MnBiO$_4$ (I4$_1$/amd), spins up-down-up-down by LDA → maximum atom-resolved spin moment 1.513 μB, relative total energy (ferromagnetic start = 0) 7.045 meV per Mn atom
MgCd2HgSTe3 (Pm) by HSE06 → calculated electronic band gap 0.79 eV
NaBSe$_2$ (I$\bar{4}$2d) by EV93 → orientationally averaged effective hole mass (harmonic average) 0.434 m_0
SeTe (C2/m) by r2SCAN+D3(BJ) (remark: doubtful) → average v$_F$ 7.089 10⁵ m/s
Y$_4$Co$_2$InGa$_3$ (Cm), -1.5% uniaxial strain along [010] by r²SCAN → maximum distance from Co to its first-shell neighbors 3.059 Å
LuCo (Pm-3m) by LDA (remark: doubtful: it includes the strain energy of another functional's geometry) → energy relative to the Cmcm phase 54.65 meV/atom
La$_2$BiTe (Pmmm) by r²SCAN → mean atomic volume 35.6 Å^3/atom
4H-Ge (P63/mmc) by LAK → mean atomic volume 24.3 Å^3/atom [experiment: Ge (Fd-3m): volume 22.64 Å³/atom (298 K, diffraction)]
AgCoO$_2$ (R$\bar{3}$m) by PBEsol → calculated electronic band gap 0.00 eV
Y$_2$GaAlN$_4$ (C2/m), +0.5% uniaxial strain along [010] by r²SCAN → orientationally averaged effective hole mass (harmonic average) 0.564 m_0, total energy per atom referenced to zero strain 0.179 meV/atom, applied uniaxial stress (σ > 0 for tension) 0.641 GPa
BaSb$_4$O$_6$ (P4/mmm) by revTPSS → N(E) within ~0.4 eV of E$_F$ 0.135 states/eV per atom
TiVO$_4$ (I$\bar{4}$m2), -1.5% biaxial strain in the (001) plane by PBEsol → mean atomic volume 10.9 Å^3/atom
CuAl$_8$ (I4/mmm) by PBEsol → minimum optical phonon frequency ω$_{min}$ at the Γ point (imaginary modes negative) 85.85 cm-1
MoReSe$_4$ (P$\bar{6}$m2) by PBEsol+SOC (remark: doubtful: the run may have ended in a false, metastable or unconverged electronic or spin state) → maximum atom-resolved spin moment 0.269 μB, maximum absolute m$_{orb}$ over all atomic sites 0.106 μB
Mg$_5$Ag$_6$Al (Immm), on the lattice of Mg5Ag6In by r²SCAN → compression modulus 64 GPa
AgAlGeS$_4$ (I$\bar{4}$) by vdW-DF-C09 (remark: doubtful) → effective mass of electrons 0.88 m_0
Cd$_2$WMoN$_4$ (P$\bar{6}$m2), on the lattice of Zn2WMoN4 by SCAN+rVV10 → calculated electronic band gap 0.20 eV
Ti$_5$Mg$_2$ (C2/m), +2.25% uniaxial strain along [010], other dimensions held by PBEsol → calculated electronic band gap 0.00 eV
MgZn3SeTe3 (P3m1), on the lattice of MgCd3SeTe3 by PET-MAD-S 1.6 (machine-learned potential) → second-order elastic constant C$_{44}$ 15.89 GPa, Hill-averaged Poisson ratio 0.195, longitudinal acoustic velocity (polycrystalline average) 3.210 km/s, polycrystalline transverse sound velocity 1.976 km/s, θ$_D$ from elastic constants 201.8 K
alpha-Zn$_3$P$_2$ (P4$_2$/nmc), at 5 GPa by LDA → calculated minimum direct band gap 0.225 eV [experiment: Zn3P2 (tetragonal, P42/nmc) at ambient pressure: band gap 1.5 eV (direct)]
Au5In2Sb2 (P-3m1) by PBEsol (remark: doubtful) → N(E) within ~0.2 eV of E$_F$ 0.391 states/eV per atom
MgBePb$_2$P$_4$ (I$\bar{4}$) by PBEsol (remark: doubtful: the gap is so narrow that the bands may be inverted) → effective mass of electrons 0.21 m_0
C$_{30}$H$_{36}$Br$_2$N$_2$O$_4$ (P$\bar{1}$), at 1 GPa by r2SCAN+D3(BJ) (remark: without LO-TO splitting) → top zone-centre optical mode 3215 cm-1
delafossite LaCuO2 (R-3m), +1.5% biaxial strain in the (11-20) plane by PBEsol → effective mass of electrons 0.77 m_0